{"compound": "ordered CdSn₀.₅Si₀.₅N₂", "space_group": "I4̄, No. 82", "method": "r2SCAN", "volume per atom [Å³/atom]": 13.6}
{"compound": "ordered YSb₀.₂P₀.₈", "space_group": "Immm, No. 71", "system": "[010], [001] shear strain component = +2.25%", "method": "HSE06", "N(E) within ~0.2 eV of EF [states/eV per atom]": 0.077, "E_strain [meV atom⁻¹]": 1.685, "shear stress component [GPa]": 0.991}
{"compound": "ZnTiZr", "space_group": "I4mm, No. 107", "system": "constrained to the ZrTiAg lattice", "method": "HSE06", "calculated band gap [eV]": 0.00}
{"compound": "ordered Hg₀.₇₅Zn₀.₂₅Se₀.₂₅S₀.₂₅Te₀.₅", "space_group": "Amm2, No. 38", "method": "Stillinger-Weber (force field)", "volume per atom [Å³/atom]": 28.5}
{"compound": "Cd3HgSe4", "space_group": "R3m", "method": "Stillinger-Weber (force field)", "volume per atom [Å³/atom]": 27.8}
{"compound": "ordered Mg₀.₄Zn₀.₆S₀.₂Te₀.₈", "space_group": "R3m, No. 160", "system": "+1.5% (112̄0) biaxial strain", "method": "PBEsol", "volume per atom [Å³/atom]": 28.3}
{"compound": "In₄ZnP₄S", "space_group": "R3m, No. 160", "method": "PBEsol", "electron effective mass [m₀]": 0.06}
{"compound": "ScBaLiP₂", "space_group": "I4̄m2, No. 119", "method": "PBEsol", "C13 [GPa]": 32.37, "C33 [GPa]": 65.27, "C44 [GPa]": 24.45, "Poisson's ratio νH in the Hill approximation": 0.258, "polycrystalline longitudinal sound velocity [km s⁻¹]": 4.845, "speed of sound (shear waves, polycrystal) [km s⁻¹]": 2.768}
{"compound": "ZrGeO₄", "space_group": "I4₁md, No. 109", "method": "PBEsol", "electron effective mass [m₀]": 0.37}
{"compound": "ordered Mg₀.₅Zn₀.₅O", "space_group": "Pmn2₁, No. 31", "system": "+0.8% (001) biaxial strain", "method": "r2SCAN+D4", "calculated band gap [eV]": 2.33, "measured": "Mg0.5Zn0.5O (alloy): band gap 4.5 eV (film, metastable solid solution)"}
{"compound": "WSrBa₂O₆", "space_group": "C2/m, No. 12", "method": "r2SCAN+D3(BJ)", "remark": "without LO-TO splitting", "top zone-centre optical mode [cm⁻¹]": 820}
{"compound": "SnAu₂Ag₂Sb", "space_group": "P4mm, No. 99", "method": "r2SCAN", "N(E) within ~0.4 eV of EF [states/eV per atom]": 0.305, "highest zone-center phonon frequency of the computed cell [cm⁻¹]": 139.3}
{"compound": "Sc2GaP", "space_group": "Cmcm", "method": "r2SCAN", "N(E) within ~0.2 eV of EF [states/eV per atom]": 0.485}
{"compound": "AgPt₆Mg", "space_group": "Fm3̄m, No. 225", "method": "r2SCAN", "room-temperature resistivity [uOhm cm]": 12.2}
{"compound": "Sc₂CdO₄", "space_group": "Fd3̄m, No. 227", "method": "r2SCAN", "E_form [eV/atom]": -3.12}
{"compound": "InNb₃", "space_group": "P6₃/mmc, No. 194", "method": "HSE03", "N(E) within ~0.2 eV of EF [states/eV per atom]": 0.990}
{"compound": "B₆Sb₅P", "space_group": "P31m, No. 157", "system": "[112̄0], [0001] shear strain component = +4.5%", "method": "PBEsol", "lowest q = 0 optical phonon frequency ν_opt (minus sign if imaginary) [cm⁻¹]": 97.39}
{"compound": "Ti₂CO", "space_group": "P3̄m1, No. 164", "method": "PBEsol", "lowest q = 0 optical phonon frequency ν_opt (minus sign if imaginary) [cm⁻¹]": 98.10}
{"compound": "PtIrMo₄Nb₂", "space_group": "Pmmm, No. 47", "method": "PET-OMat-S (machine-learned potential)", "lowest q = 0 optical phonon frequency ν_opt (minus sign if imaginary) [cm⁻¹]": 80.48}
{"compound": "BaSe₃", "space_group": "Cmcm, No. 63", "method": "PBEsol", "remark": "without LO-TO splitting", "top zone-centre optical mode [cm⁻¹]": 269}
{"compound": "W₂Ti₂C₃", "space_group": "C2/m, No. 12", "method": "MACE-MPA-0 (machine-learned potential)", "volume per atom [Å³/atom]": 11.4}
{"compound": "AuKRbAs", "space_group": "P2₁/m, No. 11", "method": "MACE-MPA-0 (machine-learned potential)", "volume per atom [Å³/atom]": 32.4}
{"compound": "YTeF", "space_group": "Cmcm, No. 63", "method": "PET-MAD-S 1.6 (machine-learned potential)", "Debye characteristic temperature from elastic data [K]": 260.2}
{"compound": "ordered Cd₂As₀.₅P₀.₅At", "space_group": "I4̄, No. 82", "method": "r2SCAN-L", "directionally averaged hole effective mass (harmonic mean) [m₀]": 0.193, "formation energy referenced to the I4̄2d phases of Cd₂PAt and Cd₂AsAt [meV atom⁻¹]": 0.557}
{"compound": "Sr₆AsN", "space_group": "C2/m, No. 12", "system": "-2% [100] uniaxial strain", "method": "r2SCAN", "remark": "without LO-TO splitting", "top zone-centre optical mode [cm⁻¹]": 279}
{"compound": "CaMgAsO4F", "space_group": "C2/c", "method": "PBEsol", "E_form [eV/atom]": -2.55}
{"compound": "Fr2PI4Br", "space_group": "I4mm", "method": "HSE06", "calculated band gap [eV]": 2.73}
{"compound": "α-PdTi", "system": "-1.2% (100) biaxial strain", "method": "LDA", "volume per atom [Å³/atom]": 14.5, "measured": "unstrained PdTi (Pm-3m): volume 16.08 Å³/atom (diffraction)"}
{"compound": "Hf3Co4Zn", "space_group": "R-3m", "method": "rev-vdW-DF2", "remark": "doubtful: it includes the strain energy of another functional's geometry", "E_form [eV/atom]": -0.40}
{"compound": "Ba4Zn2As3P", "space_group": "Cm", "method": "PBEsol", "lowest q = 0 optical phonon frequency ν_opt (minus sign if imaginary) [cm⁻¹]": 64.21}
{"compound": "NbSbP₂O₁₀", "space_group": "P4mm, No. 99", "system": "(001) biaxial strain, ε∥ = +1.6%, ε⊥ = 0", "method": "PBEsol", "remark": "doubtful", "low-frequency dielectric constant": 13.1}
{"compound": "AlCo₂FeC", "space_group": "P4/mmm, No. 123", "system": "+2% (100) biaxial strain", "method": "r2SCAN", "volume per atom [Å³/atom]": 10.8}